Calculated properties

crystal  space group  case  theory  remark  result  lab value
ReW23N48  C222  -  r2SCAN  -  net moment 0.00 μB/atom  -
PdMgGd  P-62m  -  r2SCAN  -  volume 22.0 Å³/atom  volume 21.88 Å³/atom (diffraction)
Si2Se  Cmcm  -  HSE06  -  computed least direct gap 0.50 eV; computed band gap with spin-orbit coupling 0.49 eV  -
TaTi4N4 (310)  I4/m  -  LDA  -  work function 3.37 eV  -
Zr6Hf3O (041)  Cmc21  -  r2SCAN  -  surface energy 1.94 J/m2  -
V2SiO5  Fddd  -  r2SCAN  -  density 3.91 g/cm³; energy above competing phases 6 meV/atom; cohesive energy 6.31 eV/atom  -
Bi2Sr (021)  Cmcm  -  r²SCAN+rVV10  -  work function 4.11 eV  -
Mg4CN4  Pnma  -  evGW0 from r²SCAN  -  least direct gap by evGW0 4.07 eV  -
InGa2Te3  C2/m  -  r²SCAN+rVV10  -  energy of formation -0.41 eV/atom  -
Ta2Zr4C5  C2/m  -  PBEsol  -  bulk modulus 227 GPa  -
Al5C3N  P63/mmc  -  r2SCAN  without LO-TO splitting  top optical phonon 860 cm-1  Al5C3N (P63mc): highest zone-centre phonon 855 cm⁻¹ (powder, Raman backscattering)
Cu2ZnSiS4  Pmn21  (110) surface  r2SCAN  -  surface energy 0.34 J/m2  -